Computed values

When Ta2SiSeTe (space group P3m1, #156) (+1% axial strain in the [1-100] direction) is calculated with rev-vdW-DF2, the computed band gap Eg is 0.00 eV.

When Nb2TiTa2C5 (space group R3m, #160) (pressure: 2 GPa) is calculated with r²SCAN, the electronic density of states near the Fermi level (within about 0.2 eV) is 0.295 states/eV per atom.

When Gd3S2F4 (space group I4/mmm) (+3% uniaxial strain along [001], other dimensions held) is calculated with HSEsol, the net magnetic moment μ is 2.34 μB/atom.

When CsMg2Cd2As3 (space group Pmmm) is calculated with HSE, the speed of sound (shear waves, polycrystal) is 1.897 km/s and the θD^el is 207.4 K.

When HfTi4C5 (space group R-3m, #166) is calculated with vdW-DF3-opt2, the volume is 10.5 Å3/atom.

When Ta3FeCo7Sn (space group R3m, #160) (pressure: 12 GPa) is calculated with optB88-vdW+SOC, the net magnetic moment μ is 0.21 μB/atom.

When Pb3CdS3Se (space group R3m) is calculated with PET-OMAD-S (machine-learned potential), the bulk modulus B0 is 57 GPa.

When Sc4SbTeSeS (space group P2/m, #10) is calculated with rSCAN, the electronic density of states near the Fermi level (within about 0.2 eV) is 0.487 states/eV per atom.

We ran GGA-PBEsol on BaIn2O4 (space group P21/m) (+0.8% biaxial strain in the (100) plane) and found that its computed band gap Eg is 2.16 eV. Measurements on unstrained BaIn2O4 (monoclinic, P21/c) find a band gap of 2.8 eV (powder, diffuse reflectance).

We ran HSE on ZnSc2Zr (space group P4/mmm, #123) (remark: doubtful: it includes the strain energy of another functional's geometry) and found that its enthalpy of formation is -0.20 eV atom⁻¹.

When Sr2LiAgIn4Pb2 (space group Amm2, #38) is calculated with PET-OMat-S (machine-learned potential) (remark: without LO-TO splitting), the highest-frequency Γ mode without LO–TO splitting is 398 cm^-1.

When Ga5NAs2Sb2 (space group R3m) is calculated with r²SCAN, the enthalpy of formation is -0.11 eV atom⁻¹.

When BaLaC (space group P4/nmm, #129) is calculated with MACE-MPA-0 (machine-learned potential), the C11 is 34.23 GPa, the C12 is 51.12 GPa, the C13 is 11.24 GPa, the C33 is 18.20 GPa and the C44 is 7.46 GPa.

We ran TM on W2Ta3C5 (space group R-3m, #166) and found that its computed band gap Eg is 0.00 eV.

When CoPd2Zn (space group P4mm, #99) is calculated with GGA-PBEsol, the volume is 13.2 Å3/atom.

We ran r²SCAN on PuPt (space group R-3m, #166) (remark: not the ground state) and found that its enthalpy of formation is -0.49 eV atom⁻¹.

We ran GFN1-xTB (tight binding) on Sn3Si2 (space group R-3m, #166) (-1% equibiaxial strain in (0001)) and found that its energy difference ΔE with respect to the unstrained lattice is 1.645 meV per atom and its mean in-plane stress (negative in compression) is -0.853 GPa.

When KGaSiS4 (space group I-4) is calculated with BEEF-vdW (remark: doubtful), the CBM effective mass is 0.62 m_e.

We ran r²SCAN on Co2IrNi3Ga2 (space group P-4m2) and found that its electronic density of states near the Fermi level (within about 0.2 eV) is 0.562 states/eV per atom, its spin polarization ratio near the Fermi energy is -45.87 % and its maximum local spin moment is 1.771 Bohr magnetons.

We ran GGA-PBEsol on NiAg5 (space group Cmmm) and found that its bulk modulus B0 is 131 GPa.

When SrCu2SbF8 (space group P-1, #2) is calculated with SevenNet-l3i5 (machine-learned potential), the polycrystalline shear modulus in the Voigt-Reuss-Hill approximation is 19.47 GPa, the Young's modulus (Voigt–Reuss–Hill average) is 51.21 GPa, the Voigt-Reuss-Hill Poisson ratio ν_VRH is 0.315, the vL (polycrystal) is 3.951 km/s, the speed of sound (shear waves, polycrystal) is 2.054 km/s and the θD^el is 279.7 K.

When La4BiS7 (space group P-4m2, #115) (pressure: 4 GPa) is calculated with LDA, the volume is 21.6 Å3/atom.

We ran r²SCAN on Na2ZnSnS4 (space group I-42m, #121) and found that its enthalpy of formation is -0.96 eV atom⁻¹.

When CrPd4Au3 (space group I4/mmm, #139) is calculated with PET-OMat-S (machine-learned potential), the enthalpy of formation is -0.10 eV atom⁻¹.